Calculated properties

r2SCAN+rVV10 run on Ba2PdS3 (Immm) finished: shear modulus = 29.0 GPa, Young's modulus = 74.2 GPa, Poisson ratio = 0.28, density = 4.93 g/cm³, hydrostatic bulk modulus = 54.2 GPa, universal anisotropy index = 0.85
r2SCAN run on Ir2Sb2ScTa (Pmn21) finished: shear modulus = 74.7 GPa, Young's modulus = 194 GPa, Poisson ratio = 0.30, density = 11.6 g/cm³, hydrostatic bulk modulus = 162 GPa, universal anisotropy index = 0.04
r2SCAN run on CuHfInSe3 (Cmcm) finished: shear modulus = 22.5 GPa, Young's modulus = 56.6 GPa, Poisson ratio = 0.26, density = 7.05 g/cm³, hydrostatic bulk modulus = 36.9 GPa, universal anisotropy index = 2.2
r2SCAN run on Ca3Ge (Cmcm) finished: shear modulus = 18.3 GPa, Young's modulus = 45.2 GPa, Poisson ratio = 0.23, density = 2.43 g/cm³, hydrostatic bulk modulus = 27.2 GPa, universal anisotropy index = 0.57
r2SCAN run on HfSe4Ti2 (C2/m) finished: shear modulus = 41.4 GPa, Young's modulus = 103 GPa, Poisson ratio = 0.24, density = 6.64 g/cm³, hydrostatic bulk modulus = 64.2 GPa, universal anisotropy index = 0.43
r2SCAN run on Mo2TaTi6 (C2/m) finished: shear modulus = 57.9 GPa, Young's modulus = 153 GPa, Poisson ratio = 0.32, density = 7.25 g/cm³, hydrostatic bulk modulus = 142 GPa, universal anisotropy index = 0.11
r2SCAN+rVV10 run on Ba8Sb6Sr (R-3) finished: shear modulus = 13.3 GPa, Young's modulus = 34.6 GPa, Poisson ratio = 0.30, density = 4.89 g/cm³, hydrostatic bulk modulus = 28.8 GPa, universal anisotropy index = 0.54
r2SCAN run on β-stannous fluoride (P212121) finished: shear modulus = 5.1 GPa, Young's modulus = 13.6 GPa, Poisson ratio = 0.33, density = 4.75 g/cm³, hydrostatic bulk modulus = 11.4 GPa, universal anisotropy index = 7.2 [experiment: SnF2 (monoclinic, C2/c): shear modulus 12.06 GPa (single crystal, 293 K, Hill average of single-crystal constants, ultrasonic pulse), Poisson's ratio 0.216 (single crystal, 293 K, Hill average of single-crystal constants, ultrasonic pulse), density 4.8749 g/cm³ (single crystal, 293 K, buoyancy), bulk modulus 17.19 GPa (single crystal, 293 K, adiabatic, Hill average of single-crystal constants, ultrasonic pulse)]
r2SCAN run on BaSi2O4(OH)2·2H2O (P21/c) finished: shear modulus = 24.8 GPa, Young's modulus = 63.1 GPa, Poisson ratio = 0.27, density = 3.11 g/cm³, hydrostatic bulk modulus = 43.3 GPa, universal anisotropy index = 0.75 [experiment: density 3.1 g/cm³ (krauskopfite, calculated from X-ray cell)]
r2SCAN run on As3BiSb2Sc6 (C2/m) finished: shear modulus = 47.3 GPa, Young's modulus = 118 GPa, Poisson ratio = 0.25, density = 5.67 g/cm³, hydrostatic bulk modulus = 79.4 GPa, universal anisotropy index = 0.63
r2SCAN+U run on NiVSbO6 (P-31c) finished: shear modulus = 72.7 GPa, Young's modulus = 189 GPa, Poisson ratio = 0.30, density = 5.67 g/cm³, hydrostatic bulk modulus = 145 GPa, universal anisotropy index = 0.38
r2SCAN run on Ca2AgSi2 (C2/m) finished: shear modulus = 40.8 GPa, Young's modulus = 99.6 GPa, Poisson ratio = 0.22, density = 3.68 g/cm³, hydrostatic bulk modulus = 58.5 GPa, universal anisotropy index = 0.23
r2SCAN+rVV10 run on C6H8Cl2N2O2Zn (Pc) finished: shear modulus = 7.3 GPa, Young's modulus = 19.2 GPa, Poisson ratio = 0.31, density = 1.92 g/cm³, hydrostatic bulk modulus = 15.7 GPa, universal anisotropy index = 2.1
r2SCAN run on Ag2Ba3Zn4 (C2/m) finished: shear modulus = 8.9 GPa, Young's modulus = 24.6 GPa, Poisson ratio = 0.38, density = 5.71 g/cm³, hydrostatic bulk modulus = 31.8 GPa, universal anisotropy index = 0.29
r2SCAN run on In2Pt9Sc (P4/mmm) finished: shear modulus = 77.7 GPa, Young's modulus = 209 GPa, Poisson ratio = 0.34, density = 17.5 g/cm³, hydrostatic bulk modulus = 219 GPa, universal anisotropy index = 0.26
r2SCAN run on D022 GeMn3 finished: shear modulus = 83.6 GPa, Young's modulus = 204 GPa, Poisson ratio = 0.22, density = 7.68 g/cm³, hydrostatic bulk modulus = 120 GPa, universal anisotropy index = 0.73 [experiment: GeMn3 (hexagonal kagome, antiferromagnetic, P63/mmc): bulk modulus 65.9 GPa (single crystal, 300 K, resonant ultrasound spectroscopy)]
r2SCAN run on Cu3Rh3S8 (R-3m) finished: shear modulus = 29.4 GPa, Young's modulus = 81.0 GPa, Poisson ratio = 0.38, density = 5.34 g/cm³, hydrostatic bulk modulus = 112 GPa, universal anisotropy index = 0.09
r2SCAN+rVV10 run on Se3SnSr (Pnma) finished: shear modulus = 27.1 GPa, Young's modulus = 69.4 GPa, Poisson ratio = 0.28, density = 5.70 g/cm³, hydrostatic bulk modulus = 52.2 GPa, universal anisotropy index = 0.38
r2SCAN+rVV10 run on TlYSe2 (R-3m) finished: shear modulus = 26.8 GPa, Young's modulus = 67.3 GPa, Poisson ratio = 0.26, density = 6.56 g/cm³, hydrostatic bulk modulus = 45.9 GPa, universal anisotropy index = 0.78 [experiment: TlYSe2 (monoclinic): density 6.34 g/cm³ (X-ray)]
r2SCAN run on AuGd2 (Pnma) finished: shear modulus = 20.7 GPa, Young's modulus = 55.6 GPa, Poisson ratio = 0.35, density = 10.5 g/cm³, hydrostatic bulk modulus = 59.7 GPa, universal anisotropy index = 0.68
r2SCAN run on Al2Pt9Ti (P4/mmm) finished: shear modulus = 101 GPa, Young's modulus = 267 GPa, Poisson ratio = 0.32, density = 17.3 g/cm³, hydrostatic bulk modulus = 251 GPa, universal anisotropy index = 0.20
r2SCAN run on Pr3AsS5Cl2 (Cc) finished: shear modulus = 24.3 GPa, Young's modulus = 63.7 GPa, Poisson ratio = 0.31, density = 4.46 g/cm³, hydrostatic bulk modulus = 56.5 GPa, universal anisotropy index = 0.42
r2SCAN run on CaZn5 (P6/mmm) finished: shear modulus = 47.5 GPa, Young's modulus = 117 GPa, Poisson ratio = 0.23, density = 5.97 g/cm³, hydrostatic bulk modulus = 72.5 GPa, universal anisotropy index = 0.22
r2SCAN run on ZnScAlO4 (Imma) finished: shear modulus = 90.8 GPa, Young's modulus = 233 GPa, Poisson ratio = 0.28, density = 4.49 g/cm³, hydrostatic bulk modulus = 181 GPa, universal anisotropy index = 0.48